Computed values

At the GGA-PBEsol level, IrMgF6 [R-3] (remark: without LO-TO splitting) shows a maximum zone-center phonon frequency (no LO-TO splitting) of 648 cm-1.
At the DFT-LDA level, CdCaOS [P6_3mc] shows a hole effective mass (harmonic mean over directions) of 0.493 m₀.
According to HSE, RbCs3Se2 [I-42d] has a mass density of 3.646 g/cm^3, a mean nearest-neighbour (NN) spacing of 3.596 Å, an a-axis length of 8.363 Å and a c-axis length of 16.73 Å.
At the GGA-PBEsol level, SrNa2S2 [I4/mmm] shows a ΔEf of -1.29 eV atom⁻¹.
According to GGA-PBEsol, CdCu2SiS4 [I-42m] has a hole effective mass (harmonic mean over directions) of 0.488 m₀ and a median of the optical transition energies of 4.961 eV.
At the PBEsol+D3(BJ) level, Ag6SbPS6 [R3] shows a computed minimum direct band gap of 1.523 eV.
At the PET-OMat-S (machine-learned potential) level, Co2Ru2NbTa [Imm2] shows a volume per atom of 14.2 Å³ per atom.
According to r2SCAN+rVV10, Ca2FeCuO4 [C2/m] (at 4.5 GPa) (remark: doubtful: the gap is so narrow that the bands may be crossed or inverted) has a computed minimum direct band gap of 0.163 eV.
At the r²SCAN level, Ni2Au6Ta [C2/m] shows a volume per atom of 16.0 Å³ per atom.
According to MEAM (force field), hcp Co (ε_[1-100] = -2.4%, uniaxial) has an elastic strain energy of 5.063 meV/atom and an applied uniaxial stress (σ > 0 for tension) of -6.151 GPa.
According to TASK, AlB4N5 [I-4m2] (-1% biaxial strain in the (100) plane) has a hole effective mass (harmonic mean over directions) of 0.934 m₀.
At the PET-OMat-S (machine-learned potential) level, NiCo6Fe2Sc3 [R-3m] shows a bulk modulus B0 of 128 GPa.
At the MS-PBEl level, GaCoRuNb [F-43m] (with the lattice vectors of NbRuCoAl) shows a density of states N(E) averaged over approximately EF ± 0.2 eV of 0.383 states/eV per atom, an average vF of 3.415 10⁵ m/s, an electron spin polarization in an energy window around EF of 99.22 % and a maximum local spin moment of 1.175 Bohr magnetons.
At the PET-OMat-S (machine-learned potential) level, Rh6AgAuZn4 [I4/mmm] shows a ΔEf of -0.14 eV atom⁻¹.
At the PET-OMat-S (machine-learned potential) level, MgNi2Ga [Fm-3m] (on the lattice of MgPd2Ga) shows an elastic modulus C11 of 49.12 GPa, an elastic modulus C12 of 39.47 GPa and an elastic modulus C44 of -3.18 GPa.
At the r²SCAN level, Ti2In3 [P4/m] shows a density of states N(E) averaged over approximately EF ± 0.2 eV of 0.599 states/eV per atom, a G_VRH of 54.62 GPa, an E_VRH of 137.8 GPa, an elastic modulus C11 of 160.5 GPa, an elastic modulus C12 of 64.19 GPa and an elastic modulus C13 of 67.87 GPa.
According to GGA-PBEsol, Ga2Cu4VSc [P4/mmm] (remark: not the ground state) has a density of states N(E) averaged over approximately EF ± 0.2 eV of 0.512 states/eV per atom, an electron spin polarization in an energy window around EF of 15.74 % and a maximum local spin moment of 1.712 Bohr magnetons.
According to GGA-PBEsol, KAu2As [Cmcm] has a computed energy gap of 0.70 eV.
Experiment gives UAsTe (I4/mmm) a saturation moment per atom of 0.43 μB (magnetization). At the LDA (VWN) level, UAsTe [I4/mmm] shows a net magnetization of 0.64 μ_B/atom.
According to TASK, CO2-III [Cmce] (under an applied pressure of 4 GPa) has a hole effective mass (harmonic mean over directions) of 2.479 m₀.
At the PET-MAD-S 1.6 (machine-learned potential) level, Ge2BiSc3Te8 [Pm] (remark: doubtful: it includes the strain energy of another functional's geometry) shows a ΔEf of -0.80 eV atom⁻¹.
According to r²SCAN, Al2PdIr2MnTi2 [P-4m2] (+1.6% (001) biaxial strain) has an a-axis length of 4.316 Å, a c-axis length of 6.051 Å, a mass density of 10.25 g/cm^3, a mean nearest-neighbour (NN) spacing of 2.612 Å, a distance from aluminum to the closest atom in its first coordination shell of 2.619 Å and a first-shell Al bond distance (max.) of 3.135 Å.
According to HSE, TaPdHg2 [P4/mmm] has a density of states N(E) averaged over approximately EF ± 0.2 eV of 0.650 states/eV per atom and an average vF of 5.424 10⁵ m/s.
As measured, CdTe (F-43m) has a volume of 34.01 Å³/atom (diffraction). According to GGA-PBEsol, CdTe [P4_2/mnm] has a volume per atom of 35.7 Å³ per atom.